Calculated properties

With GLLB-SC, we obtain for Sc2InN3 [P-3m1] a computed band gap of 2.64 eV. With LAK, we obtain for VAlO3 [R-3] (remark: doubtful: the gap is so narrow that the bands may be crossed or inverted) a computed band gap of 0.11 eV. As measured, GeTe (R3m) has an optical gap of 0.8 eV (crystalline, approximate absorption edge, probably Burstein-shifted above the true gap). Calculations on rhombohedral GeTe with PW91 yield a computed band gap of 0.58 eV. Experiment gives unstrained TaNO (C2/m) an optical gap of 2.15 eV (roughly, at an unstated temperature). With GGA-PBEsol, we obtain for TaNO [C2/m] (+0.75% uniaxial strain along [010]) a computed band gap of 2.13 eV. With r²SCAN, we obtain for ScTaC2 [Imma] a computed band gap of 0.00 eV. Experimentally, unstrained Cs2TeCl6 (Fm-3m) has an optical gap of 3.15 eV (powder, 300 K, UV-vis absorption). Calculations on vacancy-ordered double perovskite Cs2TeCl6 (-0.8% uniaxial strain along [110]) with r²SCAN yield a computed band gap of 2.96 eV. With r²SCAN, we obtain for WMoS3Se [P3m1] a computed band gap of 0.85 eV. Calculations on HfTi7Si8 [Pm] (-2.4% uniaxial strain along [100], other dimensions held) with r²SCAN yield a computed band gap of 0.00 eV.